First-principles data

Task: estimate the r²SCAN+rVV10 result for InGaAl2N4 [P3m1].
Answer: theoretical largest gap near E_F 1.350 eV and theoretical HOMO-LUMO gap 1.350 eV

Q: What does DD-PBE0 give for Ga6AlP3As4 [Cm]?
A: The theoretical largest gap near E_F is 1.577 eV and the theoretical HOMO-LUMO gap is 1.577 eV.

Q: What does HSE06 give for an Ag_{Mg} center in tetragonal ordered Mg0.4Cd0.2Zn0.4Te [I-4m2] (substitution level 1/10)?
A: The theoretical largest gap near E_F is 2.095 eV and the theoretical HOMO-LUMO gap is 0.000 eV.

Q: What does r²SCAN+rVV10 give for a Co_{Ti} center in α-PbO2-type TiO2 (substitution level 1/8) (remark: doubtful)?
A: The theoretical largest gap near E_F is 1.028 eV.
Measurements on TiO2 (Pbcn) find a band gap of 3.18 eV (powder, nanostructure, valence-loss EELS and UV-VIS diffuse reflectance).

Task: estimate the HSE06+SOC result for orthorhombic AlB2P2As [Cmc2_1].
Answer: theoretical largest gap near E_F 1.006 eV and theoretical HOMO-LUMO gap 1.006 eV

Task: estimate the DD-r²SCANH result for orthorhombic ordered Cd1.5Zn0.5SnO4 [Imm2].
Answer: theoretical largest gap near E_F 2.903 eV and theoretical HOMO-LUMO gap 2.903 eV

Q: What does AM05 give for cubic BaSnO3?
A: The theoretical largest gap near E_F is 0.630 eV and the theoretical HOMO-LUMO gap is 0.630 eV.
Experimentally, BaSnO3 (Pm-3m) has a band gap of 3.1 eV (perovskite).

Task: estimate the PBEsol result for Na2SVO4F3 [P-1].
Answer: theoretical largest gap near E_F 2.079 eV and theoretical HOMO-LUMO gap 0.000 eV

Q: What does HSE06 give for a neutral Zn vacancy (site 4 of 4) in Zn7SSe6 [Imm2] (28-atom cell) (remark: doubtful: the moment doesn't fit the electron count, so bands are partly filled on this k-mesh)?
A: The theoretical largest gap near E_F is 1.795 eV, the theoretical HOMO-LUMO gap is 0.000 eV, the net magnetic moment of the simulation cell (spin only) is 1 μ_B and the max. atomic spin moment m_s is 0.232 μ_B.

Task: estimate the HSE06 result for a Va_{S}⁰ center in tetragonal Li5PS [P4/mmm] (supercell size: 56 atoms).
Answer: theoretical largest gap near E_F 1.784 eV and theoretical HOMO-LUMO gap 1.784 eV

Q: What does PBEsol give for a neutral Zn vacancy (site 1 of 3) in Cd3Zn3S4Te2 [Cm] (36-atom cell) (remark: doubtful)?
A: The theoretical largest gap near E_F is 0.293 eV and the theoretical HOMO-LUMO gap is 0.145 eV.

Task: estimate the r2SCAN result for a Va_{Mn}⁰ center in monoclinic Mn2SCl2 [C2/m] (supercell size: 30 atoms).
Answer: theoretical largest gap near E_F 1.121 eV and theoretical HOMO-LUMO gap 0.219 eV

Task: estimate the LDA result for monoclinic CsRbAg2ZrTe4 [P2].
Answer: theoretical largest gap near E_F 1.374 eV and theoretical HOMO-LUMO gap 1.374 eV

Q: What does r2SCAN give for P substituting for S in BaAl2S2Se2 [Cccm] (1 in 8)?
A: The theoretical largest gap near E_F is 2.276 eV and the theoretical HOMO-LUMO gap is 0.718 eV.

Q: What does HSE06 give for an In_{Cd} center (site 2 of 2) in trigonal cadmium zinc selenide (Cd2ZnSe3) [P3m1] (substitution level 1/8)?
A: The theoretical largest gap near E_F is 1.330 eV and the theoretical HOMO-LUMO gap is 0.000 eV.
As measured, undoped Cd2ZnSe3 (alloy, P63mc) has a band gap of 1.99 eV (295 K, photoluminescence).

Task: estimate the HISS result for tetragonal nickel tantalum oxide (NiTa2O6) [P4_2/mnm].
Answer: theoretical largest gap near E_F 5.053 eV, theoretical HOMO-LUMO gap 5.053 eV and max. atomic spin moment m_s 1.774 μ_B
In the lab, it shows an ordered moment of 1.93 μB (for Ni, at 2 K, by neutron diffraction, on a powder).

Q: What does HSEsol give for a Ti_{Se} center (site 1 of 2) in gamma-GaSe (substitution level 1/14)?
A: The theoretical largest gap near E_F is 1.227 eV and the theoretical HOMO-LUMO gap is 1.227 eV.
Experimentally, undoped GaSe (R3m) has a band gap of 2.0 eV.

Task: estimate the HSE06 result for vanadium incorporated on the germanium sublattice in chalcopyrite CdGeAs2 (substitution level 1/8).
Answer: theoretical largest gap near E_F 0.580 eV, theoretical HOMO-LUMO gap 0.580 eV, net magnetic moment of the simulation cell (spin only) 1 μ_B and max. atomic spin moment m_s 1.366 μ_B
In the lab, undoped CdGeAs2 (I-42d) shows a band gap of 0.53 eV.

Q: What does HSE06 give for cubic magnesium tin oxide (Mg6SnO8) [Fm-3m]?
A: The theoretical largest gap near E_F is 5.614 eV and the theoretical HOMO-LUMO gap is 5.614 eV.

Task: estimate the DD-r²SCANH result for a Va_{P}⁰ center in monoclinic cesium rubidium gold phosphide (CsRbAuP) [P2_1/m] (supercell size: 32 atoms).
Answer: theoretical largest gap near E_F 0.852 eV, net magnetic moment of the simulation cell (spin only) 1 μ_B and max. atomic spin moment m_s 0.033 μ_B

Q: What does TPSSh give for Y substituting for Sc in Sc6TeO12 [R-3] (1 in 12)?
A: The theoretical largest gap near E_F is 4.866 eV and the theoretical HOMO-LUMO gap is 4.866 eV.

Q: What does mBEEF give for rhombohedral magnesium molybdenum oxide (Mg3MoO6) [R-3]?
A: The theoretical largest gap near E_F is 2.901 eV and the theoretical HOMO-LUMO gap is 2.901 eV.

Task: estimate the PBEsol result for monoclinic ordered Ga2.5Al0.5NP2 [Cm].
Answer: theoretical largest gap near E_F 0.262 eV and theoretical HOMO-LUMO gap 0.262 eV

Task: estimate the HSE06 result for an I_{Br} center in orthorhombic Y3O4Br [Cmcm] (16.7% I doping).
Answer: theoretical largest gap near E_F 5.746 eV and theoretical HOMO-LUMO gap 5.746 eV

Q: What does LDA give for MnBi2S4 [C2/m] (remark: not the ground state)?
A: The theoretical largest gap near E_F is 0.456 eV and the theoretical HOMO-LUMO gap is 0.456 eV.

Q: What does GW (G₀W₀@r²SCAN) give for a Va_{Ti}⁰ center in tetragonal Cs2TiBr5I [I4mm] (supercell size: 36 atoms)?
A: The theoretical largest gap near E_F is 3.067 eV and the theoretical HOMO-LUMO gap is 3.067 eV.

Task: estimate the rVV10 result for a Va_{Br}⁰ center (3-fold site) in monoclinic RbTaSBr4 [C2] (supercell size: 28 atoms) (remark: doubtful: the moment doesn't fit the electron count, so bands are partly filled on this k-mesh).
Answer: theoretical largest gap near E_F 1.895 eV and theoretical HOMO-LUMO gap 0.000 eV

Task: estimate the PBEsol result for Cl substituting for O (2-fold site) in SrV3O7 [Pmmn] (7.14% Cl) (remark: doubtful: the moment doesn't fit the electron count, so bands are partly filled on this k-mesh).
Answer: theoretical largest gap near E_F 1.375 eV and theoretical HOMO-LUMO gap 0.000 eV

Q: What does HLE16 give for an I_{S} center in cubic CdS [F-43m] (6.25% I doping)?
A: The theoretical largest gap near E_F is 2.461 eV and the theoretical HOMO-LUMO gap is 0.000 eV.
Measurements on undoped CdS (sphalerite, F-43m) find a band gap of 2.42 eV (298 K).

Task: estimate the DD-r²SCANH result for a Va_{Sn}⁰ center in monoclinic barium calcium tin telluride (Ba2CaSnTe4) [P2/m] (supercell size: 32 atoms).
Answer: theoretical largest gap near E_F 1.977 eV and theoretical HOMO-LUMO gap 0.230 eV

Q: What does r²SCAN+rVV10 give for a Cl_{S} center (site 2 of 2) in monoclinic Ge3S2Se [P2_1/m] (substitution level 1/8)?
A: The theoretical largest gap near E_F is 0.422 eV and the theoretical HOMO-LUMO gap is 0.000 eV.

Task: estimate the DD-PBE0 result for triclinic AuAsS4 [P-1].
Answer: theoretical largest gap near E_F 2.145 eV and theoretical HOMO-LUMO gap 2.145 eV